First-principles data

We ran r2SCANh on C12 Cl8 N4 Se2 (C2/m) (remark: doubtful: a missing or small moment may come from starting with too little spin, or none) and found that its theoretical smallest direct gap is 0.585 eV. We ran hybrid DFT (HSE06) on Cr1 Ga1 (Pm$\bar{3}$m) and found that its magnetic moment is 0.00 μB per atom. When Pt4 Sn1 U1 (F$\bar{4}$3m) is calculated with DFT-PBEsol (remark: without LO-TO splitting), the highest zone-center phonon is 251 cm⁻¹. We ran DFT (LDA) on Br6 Pd1 Te2 (P$\bar{1}$) and found that its electron effective mass is 0.71 electron masses. We ran DFT (r2SCAN) on Ni12AlP3 (P4/mmm) (at 3 GPa) and found that its lattice constant a is 3.457 Å, its lattice constant c is 13.83 Å, its density is 8.280 g/cm³, its mean distance to the nearest neighbour is 2.397 Å, its shortest distance from P to its first shell of neighbours is 2.355 Å and its longest distance from P to its first shell of neighbours is 2.496 Å. We ran r2SCAN+D3(BJ) on Ge1 S1 Se9 Sn4 (Cm) and found that its volume is 25.3 Å³ per atom. When C2 Nb1 Ta1 (Cm) is calculated with DFT (r2SCAN), the lattice constant a is 10.50 Å, the lattice constant b is 3.168 Å, the lattice constant c is 8.931 Å, the density is 11.04 g/cm³, the mean distance to the nearest neighbour is 2.224 Å and the β of the conventional cell is 115.1 °. When cubic SrVO3 (Pm-3m) is calculated with DFT (LDA) (remark: doubtful: it includes the strain energy of another functional's geometry), the formation energy is -3.22 eV per atom. When C1 Cr1 N2 V2 (Fmmm) (under biaxial strain of +0.5% in the (001) plane) is calculated with hybrid DFT (HSE06), the magnetic moment is 0.16 μB per atom. When C10H4Cl2N2S (P-1) is calculated with r2SCAN+D3(BJ), the theoretical band gap is 1.64 eV. Measurements on TaP (I41md) find a bulk modulus of 225 GPa (synchrotron XRD in a diamond anvil cell). We ran PET-OMat-S (machine-learned potential) on tantalum phosphide (P$\bar{6}$m2) and found that its bulk modulus is 197 GPa. We ran hybrid DFT (HSE06) on Cu1 Se1 Sn6 Te1 (P$\bar{6}$) and found that its volume is 26.1 Å³ per atom.